According to PBE+D3, Pb substituting for Ga (site 3 of 3) in InGa3Se4 in P3m1 (1 in 12) (remark: doubtful: it includes the strain energy of another functional's geometry) has a substitution energy of 1.50 eV. At the PBE+D3(BJ) level, VPt2Se6 in C2/m, No. 12 shows a lattice parameter a of 19.06 Å, a unit-cell parameter b of 3.658 Å, a c lattice constant of 5.164 Å, a mass density of 8.440 g cm⁻³, an average distance from each atom to its closest neighbor of 2.516 Å and a conventional unit-cell parameter β of 90.30 °. At the GGA-PBE level, a (1 1 0) slab of LiGaO2 (lithium gallium oxide) in P4/mmm, No. 123 (4.2 Å slab) shows an EA of 4.59 eV. According to TPSS, HfZrGa in Ima2 (remark: doubtful: it includes the strain energy of another functional's geometry) has a mixing enthalpy with respect to I4/mcm Zr2Ga and I4/mcm Hf2Ga of 3.458 meV atom⁻¹. At the GGA-PBEsol level, a (0 1 0) slab of PdNiGe2 in Pmn21, No. 31 (5.6 Å slab) shows an average distance from each atom to its closest neighbor of 2.386 Å, a slab thickness d between the centres of the outermost atoms of 4.705 Å and a minimum atomic pair distance r_min of 2.304 Å. At the MACE-MPA-0+D3(BJ) (machine-learned potential) level, stibioclaudetite (SbAsO3) shows a V/N of 16.5 Å³/atom. Measurements on SbAsO3 (P21/c) find a volume of 16.33 Å³/atom (diffraction). According to GGA-PBE, a (1 1 0) slab of TaCo2Ag in Fm-3m, No. 225 (8.5 Å slab) has an average distance from each atom to its closest neighbor of 2.496 Å, a slab thickness d between the centres of the outermost atoms of 7.482 Å and a minimum atomic pair distance r_min of 2.421 Å. According to r2SCAN+rVV10, a (11-20) slab of ZnHgTe2 in R3m, No. 160 (4.5 Å slab) (remark: doubtful: it includes the strain energy of another functional's geometry) has a surface energy γ of 0.26 J m-2. At the PET-MAD-S 1.6+D3(BJ) (machine-learned potential) level, Pb3SnO4 in Pm, No. 6 shows a V/N of 18.9 Å³/atom. At the GGA-PBEsol level, a neutral cadmium vacancy (V_Cd) (site 5 of 6) in Cd3S2Se in Cm, No. 8 (36-atom simulation cell) (remark: doubtful) shows a total magnetization of the cell of 0.306 μB and a maximum local spin moment of 0.073 μB. At the GGA-PBEsol level, MgAg in R-3m, No. 166 shows a lattice parameter a of 3.013 Å and a c lattice constant of 13.80 Å. At the DFT-LDA level, a neutral selenium vacancy (V_Se) (3-fold site) in BiSbSeTe2 in P1, No. 1 (30-atom cell, μ_i = μ_i(pure element)) shows an energy of formation of 1.60 eV. According to GGA-PBE, H substituting for O (next to 3 In and 1 Zn) in InGaZnO4 in R3m (1 in 16) has a calculated largest energy gap near the Fermi level of 1.735 eV and a calculated occupied-unoccupied gap of 0.000 eV. In experiments on undoped InGaZnO4 (phase not stated), the band gap is 3.4 eV. At the GGA-PBE level, the (11-20) surface of InAlS3 in R3c (6.4 Å film) shows a surface energy γ of 0.40 J m-2. At the RPBE level, the (100) surface of GeSiN2O in P21 (9.7 Å film) shows an EA of 3.78 eV. According to GGA-PBEsol, CsCNS in Pnma has a calculated VBM–CBM gap of 4.30 eV.